| compound | space group | case | functional | remark | result | experimental value |
|---|---|---|---|---|---|---|
| Rb3KCu2Sb2 | Pm | - | GGA-PBEsol | - | electron effective mass 0.44 electron masses | - |
| monoclinic Al₅PAs₃Sb | C2 | ordered C2 structure with 50% unlike-atom pairs | HSE | - | computed band gap 1.87 eV | - |
| hexagonal WSnS₂Se₂ | P6̄m2 | - | LDA | - | volume 20.2 Å³ per atom | - |
| cubic MnHfF₆ | Fm3̄m | ↑↑↓↓ | N12 | - | largest spin moment on one atom 4.568 μB; energy relative to the parallel start -0.822 meV per Mn atom | - |
| Au4Si2TeSe5 | Cm | - | GGA-PBEsol | - | shear modulus (Hill average) 8.97 GPa; Young's modulus (Hill average) 24.07 GPa; Poisson's ratio (Hill average) 0.342; longitudinal speed of sound in a polycrystal 2.242 km/s; transverse speed of sound in a polycrystal 1.099 km/s; elastic Debye temperature 124.9 K | - |
| trigonal CsTlTaCl₆ | P3m1 | under biaxial strain of -1.5% in the (0001) plane | LDA | - | density of states within about 0.2 eV of the Fermi level 1.004 states/eV per atom | - |
| orthorhombic SnPtS₄ | Pma2 | - | PET-OMat-S (machine-learned potential) | - | shear modulus (Hill average) 27.06 GPa; Young's modulus (Hill average) 67.08 GPa; highest zone-centre vibration of the computed cell 339.7 cm⁻¹; energy relative to the Imma order -3.976 meV/atom; Poisson's ratio (Hill average) 0.239; longitudinal speed of sound in a polycrystal 3.836 km/s | - |
| orthorhombic Ba₃Ni | Cmmm | - | r²SCAN | - | formation energy 0.08 eV per atom | - |
| ordered PtS₀.₅Se₁.₅ | - | free-standing 2D crystal, at the lattice parameters of Ge₂SSe₃ | r²SCAN | doubtful | electron affinity 4.54 eV | - |
| InGa3B3As7 | R3m | - | PET-MAD-S 1.6 (machine-learned potential) | - | lowest optical phonon at the zone centre (negative if imaginary) 33.97 cm⁻¹ | - |
| monoclinic C₅H₅Cl₃Ti | P2₁/m | under 1 GPa | r2SCAN+D3(BJ) | - | lattice constant a 6.289 Å; lattice constant b 10.19 Å; lattice constant c 6.388 Å; density 1.989 g/cm³; mean distance to the nearest neighbour 1.406 Å; shortest distance from Ti to its first shell of neighbours 2.223 Å | C5H5Cl3Ti (P21/m): a = 6.589, b = 10.395, c = 6.69 Å (296 K, X-ray diffraction, on the paper's own axes) |
| monoclinic Ge₃Sn₂Se₂Te₃ | C2/m | - | HSE | - | formation energy -0.13 eV per atom | - |